According to r2SCAN+U, tetragonal FeCaO4 (space group I4_1/amd) has a mean atomic volume of 13.6 A^3/atom.
According to r2SCAN, tetragonal Eu4H3Cl5 (space group P-42m) has a site magnetic moment (max.) of 6.74 Bohr magnetons, a magnetisation μ0M of 1.31 T and a min(E_non-FM) − EFM of 1 meV per magnetic atom.
According to r2SCAN, YMn2P2 (space group I4/mmm) has a site magnetic moment (max.) of 2.89 Bohr magnetons, a magnetisation μ0M of 0.00 T, a modulus of the electron spin polarization P(EF) of 0.0 % and a min(E_non-FM) − EFM of -16.9 meV per magnetic atom.
According to r2SCAN, RuErSr2O6 double perovskite has a formation energy per atom of -2.77 eV/atom.
According to r2SCAN+U, orthorhombic NiFeO5As (space group Imma) has a maximum spin polarization of the current over all directions of 0.0 %, a max. AM spin splitting of 0.00 eV, an average altermagnetic spin splitting of 0.000 eV and a stabilization energy of the best altermagnetic state over the best non-altermagnetic state of -11.1 meV per magnetic atom.
According to r2SCAN+U, CoGeO3 (space group Cmmm) has a site magnetic moment (max.) of 2.65 Bohr magnetons, a magnetisation μ0M of 0.48 T and a min(E_non-FM) − EFM of 0.4 meV per magnetic atom. In the lab, CoGeO3 (C2/c) shows an ordered moment of 2.86 μB (single crystal, for Co, 3 K, single-crystal neutron diffraction).
According to r2SCAN, tetragonal Bi2Yb2Na2F (space group I4/mmm) has a mean atomic volume of 28.3 A^3/atom.
According to HSEsol, tetragonal Cd2SiTe4 (space group I-4) has a theoretical band gap Eg of 1.84 eV.
According to r2SCAN+rVV10, orthorhombic BiKRbAs (space group P2_12_12_1) has a mean atomic volume of 37.1 A^3/atom.
According to r2SCAN, rhombohedral RuTi2P3 (space group R-3c) has a mean atomic volume of 14.8 A^3/atom.
At the PBE level, B2 AgSc shows a formation energy per atom of -0.29 eV/atom. Experiment gives AgSc (Pm-3m) a formation enthalpy of -52.5 kJ/mol.
At the r2SCAN+U level, Tl2MnF6 (space group P-3m1) shows a formation energy per atom of -2.40 eV/atom.
According to HSE06, tetragonal Na3PS4 (space group I-42m) has a theoretical band gap Eg of 3.43 eV. In experiments on Na3PS4 (P-421c), the band gap is 4.05 eV (powder, UV-vis diffuse reflectance).
According to PBE, orthorhombic Cr2HoB6 (space group Immm) has a formation energy per atom of -0.58 eV/atom.
At the r2SCAN+D4 level, monoclinic Au12Se2S5 (space group P2) shows a mean atomic volume of 25.1 A^3/atom.
According to r2SCAN, hexagonal ZnGdSi (space group P6_3/mmc) has a net magnetization of 2.49 μ_B/atom.
At the r2SCAN level, FeB-type PtY shows a bulk modulus of 111 GPa.
At the r2SCAN+rVV10 level, Tl2CdF4 (space group I4/mmm) shows a theoretical band gap Eg of 3.43 eV.
At the r2SCAN level, CoOsIr (space group Ama2) shows a net magnetization of 0.49 μ_B/atom.
According to r2SCAN+D4, monoclinic Nb2Ti4C3I6 (space group C2/m) has a ρ of 6.30 g/cm^3, an energy above the lowest-energy combination of other phases of 177 meV atom⁻¹ and an electronic DOS g(EF) of 0.36 per eV per atom.
According to HSE06, Ca2RhH5 (space group I4mm) has a theoretical band gap Eg of 1.45 eV.
According to r2SCAN, cubic Al4CaLi (space group F-43m) has a formation energy per atom of -0.19 eV/atom.
According to r2SCAN, Y3PdAg2Al3 (space group P-62m) has a mean atomic volume of 20.9 A^3/atom.
At the r2SCAN+U level, orthorhombic MnCs2O3 (space group I2_12_12_1) shows a site magnetic moment (max.) of 2.67 Bohr magnetons, a magnetisation μ0M of 0.00 T and a min(E_non-FM) − EFM of -40 meV per magnetic atom.
At the r2SCAN0 level, rhombohedral MgLiF3 (space group R-3c) shows a mean atomic volume of 10.0 A^3/atom.
According to r2SCAN, triclinic FeCuS2 (space group P-1) has a formation energy per atom of -0.47 eV/atom. Experimentally, FeCuS2 (tetragonal, I-42d) has a formation enthalpy of -190.4 kJ/mol (298 K).
According to r2SCAN+D3, orthorhombic CdO2H2 (space group Pmn2_1) has a ρ of 5.03 g/cm^3 and an energy above the lowest-energy combination of other phases of 22 meV atom⁻¹. When CdO2H2 (trigonal, P-3m1) is measured, the density is 4790 kg/m³ (288 K).
According to r2SCAN+rVV10, alpha-PtO2 (space group P-3m1) has a mean atomic volume of 11.3 A^3/atom.
At the r2SCAN level, rock-salt LaSb (space group Fm-3m) shows a mean atomic volume of 35.3 A^3/atom. As measured, it has a volume of 34.35 Å³/atom (diffraction).
According to r2SCAN, cubic BaRa2TeO6 (space group Fm-3m) has a ρ of 7.64 g/cm^3, an energy above the lowest-energy combination of other phases of -16 meV atom⁻¹ and an E_coh of 4.85 eV/atom.
According to r2SCAN+rVV10, rhombohedral CuSbF6 (space group R-3) has a net magnetization of 0.00 μ_B/atom.
According to r2SCAN, CoSi (space group Pnma) has a net magnetization of 0.00 μ_B/atom.